DFT results

| Formula | Symmetry | Case | experimental value | Theory | Remark | Result |
|---|---|---|---|---|---|---|
| CrPd2Ag | P4/mmm | - | - | r²SCAN | - | elastic constant C12 97.78 GPa; elastic constant C13 125.7 GPa; elastic constant C33 180.8 GPa; elastic constant C44 84.96 GPa; largest local magnetic moment (spin contribution) 3.691 Bohr magnetons; M_orb for the most magnetic atomic species 0.013 Bohr magnetons |
| NiRhPdGa | F-43m | - | - | r²SCAN | - | elastic constant C12 191.3 GPa; elastic constant C44 115.5 GPa; largest local magnetic moment (spin contribution) 0.828 Bohr magnetons; Poisson's ratio (Voigt–Reuss–Hill average) 0.378 |
| Fe2InSi | P4/mmm | - | - | r²SCAN | doubtful: it relaxed to a cell whose proportions differ from the given one's by over 8% | elastic constant C12 105.6 GPa; elastic constant C13 102.5 GPa; elastic constant C33 181.6 GPa; elastic constant C44 52.93 GPa; largest local magnetic moment (spin contribution) 2.040 Bohr magnetons; Poisson's ratio (Voigt–Reuss–Hill average) 0.319 |
| NpN2 | Fm-3m | - | - | LDA | - | elastic constant C12 156.2 GPa; elastic constant C44 83.08 GPa; largest local magnetic moment (spin contribution) 1.004 Bohr magnetons; Poisson's ratio (Voigt–Reuss–Hill average) 0.319; longitudinal sound velocity v_l (polycrystalline) 5.779 km s⁻¹; polycrystalline transverse sound velocity 2.981 km s⁻¹ |
| GdAu2Pb | Fm-3m | - | - | PBEsol | - | elastic constant C12 86.82 GPa; elastic constant C44 39.93 GPa; largest local magnetic moment (spin contribution) 6.940 Bohr magnetons; Poisson's ratio (Voigt–Reuss–Hill average) 0.396 |
| VFeCoGe | P4mm | - | - | PBEsol | - | elastic constant C12 232.4 GPa; elastic constant C13 156.3 GPa; elastic constant C33 409.2 GPa; elastic constant C44 73.21 GPa; largest local magnetic moment (spin contribution) 0.871 Bohr magnetons; Poisson's ratio (Voigt–Reuss–Hill average) 0.387 |
| Pd2NiGa | P4/mmm | - | - | PBEsol | - | elastic constant C12 152.7 GPa; elastic constant C13 172.8 GPa; elastic constant C33 209.6 GPa; elastic constant C44 96.45 GPa; largest local magnetic moment (spin contribution) 0.414 Bohr magnetons; Poisson's ratio (Voigt–Reuss–Hill average) 0.357 |
| CsCl-type PuTe | - | - | - | r²SCAN | - | elastic constant C12 43.38 GPa; elastic constant C44 35.68 GPa; largest local magnetic moment (spin contribution) 5.619 Bohr magnetons; Poisson's ratio (Voigt–Reuss–Hill average) 0.278; longitudinal sound velocity v_l (polycrystalline) 3.064 km s⁻¹; polycrystalline transverse sound velocity 1.698 km s⁻¹ |
| MnFe2In | P4/mmm | - | - | LDA | - | elastic constant C12 164.1 GPa; elastic constant C13 141.3 GPa; elastic constant C33 177.8 GPa; elastic constant C44 129.4 GPa; largest local magnetic moment (spin contribution) 2.257 Bohr magnetons; magnetocrystalline anisotropy energy (positive for an easy axis) 0.020 meV/atom |
| DyCuPb | F-43m | - | - | PBEsol | - | elastic constant C12 37.65 GPa; elastic constant C44 26.04 GPa; largest local magnetic moment (spin contribution) 4.737 Bohr magnetons; Poisson's ratio (Voigt–Reuss–Hill average) 0.293; longitudinal sound velocity v_l (polycrystalline) 3.218 km s⁻¹; polycrystalline transverse sound velocity 1.742 km s⁻¹ |
| GdSc2ZnN | P4/mmm | - | - | PBEsol | - | elastic constant C12 80.80 GPa; elastic constant C13 37.80 GPa; elastic constant C33 214.6 GPa; elastic constant C44 61.10 GPa; Poisson's ratio (Voigt–Reuss–Hill average) 0.232; longitudinal sound velocity v_l (polycrystalline) 5.595 km s⁻¹ |
| MnFe2Cd | P4/mmm | - | - | r²SCAN | - | elastic constant C12 86.79 GPa; elastic constant C13 77.14 GPa; elastic constant C33 139.9 GPa; elastic constant C44 59.29 GPa; largest local magnetic moment (spin contribution) 3.785 Bohr magnetons; M_orb for the most magnetic atomic species -0.004 Bohr magnetons |
| Ni | Fm-3m | - | C12 154.9 GPa (fcc, 298 K), C44 122 GPa (fcc, single crystal), ordered moment 0.62 μB (for Ni, neutron scattering), Poisson's ratio 0.31 (fcc), longitudinal speed of sound 6.04 km/s (polycrystal, 295 K), transverse speed of sound 3000 m/s (298 K) | r²SCAN | - | elastic constant C12 174.9 GPa; elastic constant C44 145.6 GPa; largest local magnetic moment (spin contribution) 0.738 Bohr magnetons; Poisson's ratio (Voigt–Reuss–Hill average) 0.291; longitudinal sound velocity v_l (polycrystalline) 6.261 km s⁻¹; polycrystalline transverse sound velocity 3.401 km s⁻¹ |
| MnFeRhGe | F-43m | - | - | r²SCAN | - | elastic constant C12 110.3 GPa; elastic constant C44 115.9 GPa; largest local magnetic moment (spin contribution) 3.371 Bohr magnetons; M_orb for the most magnetic atomic species 0.026 Bohr magnetons; Poisson's ratio (Voigt–Reuss–Hill average) 0.267; longitudinal sound velocity v_l (polycrystalline) 5.018 km s⁻¹ |
| TiIrCoCu | F-43m | on the lattice of TiIrCoAl | - | PBEsol | - | elastic constant C12 180.8 GPa; elastic constant C44 103.5 GPa; largest local magnetic moment (spin contribution) 0.634 Bohr magnetons; Poisson's ratio (Voigt–Reuss–Hill average) 0.391 |
| UIrSb | F-43m | - | - | BEEF-vdW | - | elastic constant C12 86.54 GPa; elastic constant C44 30.99 GPa; largest local magnetic moment (spin contribution) 2.055 Bohr magnetons; Poisson's ratio (Voigt–Reuss–Hill average) 0.359; longitudinal sound velocity v_l (polycrystalline) 3.639 km s⁻¹; polycrystalline transverse sound velocity 1.707 km s⁻¹ |
| Mn2SbBi | R-3m | - | - | r²SCAN | - | elastic constant C12 38.78 GPa; elastic constant C13 50.27 GPa; elastic constant C33 80.38 GPa; elastic constant C44 38.27 GPa; largest local magnetic moment (spin contribution) 4.287 Bohr magnetons; Poisson's ratio (Voigt–Reuss–Hill average) 0.318 |
| MnIrCoSn | F-43m | - | - | r²SCAN | - | elastic constant C12 157.7 GPa; elastic constant C44 109.4 GPa; largest local magnetic moment (spin contribution) 3.738 Bohr magnetons; Poisson's ratio (Voigt–Reuss–Hill average) 0.326; longitudinal sound velocity v_l (polycrystalline) 4.822 km s⁻¹; polycrystalline transverse sound velocity 2.451 km s⁻¹ |
| SrCoCuZn | R3m | on the lattice of SrPdCuZn | - | PBEsol | - | elastic constant C12 37.59 GPa; elastic constant C13 5.91 GPa; elastic constant C33 77.82 GPa; elastic constant C44 11.90 GPa; largest local magnetic moment (spin contribution) 0.694 Bohr magnetons; Poisson's ratio (Voigt–Reuss–Hill average) 0.259 |
| MnCu3 | Pm-3m | - | - | PBEsol | not the ground state | elastic constant C12 129.8 GPa; elastic constant C44 90.94 GPa; largest local magnetic moment (spin contribution) 3.561 Bohr magnetons; Poisson's ratio (Voigt–Reuss–Hill average) 0.335; longitudinal sound velocity v_l (polycrystalline) 5.077 km s⁻¹; polycrystalline transverse sound velocity 2.529 km s⁻¹ |
| KFeO3 | Pm-3m | - | - | HSE06 | doubtful | elastic constant C12 63.20 GPa |
| FeNi3 | I4/mmm | - | FeNi3 (Pm-3m): ordered moment 2.97 μB (for Fe, neutron diffraction) | r²SCAN | - | elastic constant C12 172.2 GPa; elastic constant C13 167.3 GPa; elastic constant C33 298.6 GPa; elastic constant C44 132.1 GPa; largest local magnetic moment (spin contribution) 3.134 Bohr magnetons; Poisson's ratio (Voigt–Reuss–Hill average) 0.297 |
| Hf8Ru3Pd | P4/mmm | - | - | PBEsol | doubtful | elastic constant C12 98.30 GPa |
| AgMnF3 | Pm-3m | - | - | LDA | - | elastic constant C12 83.45 GPa; elastic constant C44 13.15 GPa; Poisson's ratio (Voigt–Reuss–Hill average) 0.410; longitudinal sound velocity v_l (polycrystalline) 4.897 km s⁻¹; polycrystalline transverse sound velocity 1.914 km s⁻¹; Debye temperature from elastic constants 278.1 K |
| FeSiAl | I4mm | - | - | PBEsol | - | elastic constant C12 157.1 GPa; elastic constant C13 120.2 GPa; elastic constant C33 250.5 GPa; elastic constant C44 158.6 GPa; largest local magnetic moment (spin contribution) 0.996 Bohr magnetons; magnetocrystalline anisotropy energy (positive for an easy axis) -0.046 meV/atom |
| CrIr3 | Pm-3m | - | - | r²SCAN | - | elastic constant C12 208.2 GPa; elastic constant C44 261.5 GPa; largest local magnetic moment (spin contribution) 2.478 Bohr magnetons; Poisson's ratio (Voigt–Reuss–Hill average) 0.222; longitudinal sound velocity v_l (polycrystalline) 5.651 km s⁻¹; polycrystalline transverse sound velocity 3.377 km s⁻¹ |
| MnFeCoPt | I-4m2 | on the lattice of MnFeCoNi | - | PBEsol | - | elastic constant C12 268.5 GPa; elastic constant C13 412.2 GPa; elastic constant C33 697.4 GPa; elastic constant C44 280.6 GPa; largest local magnetic moment (spin contribution) 1.442 Bohr magnetons; Poisson's ratio (Voigt–Reuss–Hill average) 0.302 |
| Fe | Fm-3m | - | Fe (Im-3m): Poisson's ratio 0.28 (welded); Fe (γ (fcc), Fm-3m): ordered moment 0.7 μB (for Fe, approximate, metastable γ-Fe at low temperature) | PBEsol | doubtful | elastic constant C12 220.4 GPa; largest local magnetic moment (spin contribution) 0.416 Bohr magnetons; Poisson's ratio (Voigt–Reuss–Hill average) 0.238 |
| TiFe2In | P4/mmm | - | - | r²SCAN | doubtful: it relaxed to a cell whose proportions differ from the given one's by over 8% | elastic constant C12 99.76 GPa; elastic constant C13 94.42 GPa; elastic constant C33 115.5 GPa; elastic constant C44 91.62 GPa; largest local magnetic moment (spin contribution) 2.667 Bohr magnetons; M_orb for the most magnetic atomic species 0.083 Bohr magnetons |
| B2 RhFe | - | - | ordered moment 3.2 μB (CsCl type, for Fe, antiferromagnetic phase, neutron diffraction) | LDA | - | elastic constant C12 178.8 GPa; elastic constant C44 114.2 GPa; largest local magnetic moment (spin contribution) 2.945 Bohr magnetons; Poisson's ratio (Voigt–Reuss–Hill average) 0.338; longitudinal sound velocity v_l (polycrystalline) 5.393 km s⁻¹; polycrystalline transverse sound velocity 2.668 km s⁻¹ |
| MnFe2Al | F-43m | - | - | r²SCAN | not the ground state | elastic constant C12 135.4 GPa; elastic constant C44 117.7 GPa; largest local magnetic moment (spin contribution) 3.358 Bohr magnetons; Poisson's ratio (Voigt–Reuss–Hill average) 0.313; longitudinal sound velocity v_l (polycrystalline) 6.128 km s⁻¹; polycrystalline transverse sound velocity 3.198 km s⁻¹ |
| LiMgPdSn-type CrFeCoGe | - | - | - | PBEsol | - | elastic constant C12 228.4 GPa; elastic constant C44 138.9 GPa; largest local magnetic moment (spin contribution) 1.659 Bohr magnetons; Poisson's ratio (Voigt–Reuss–Hill average) 0.375 |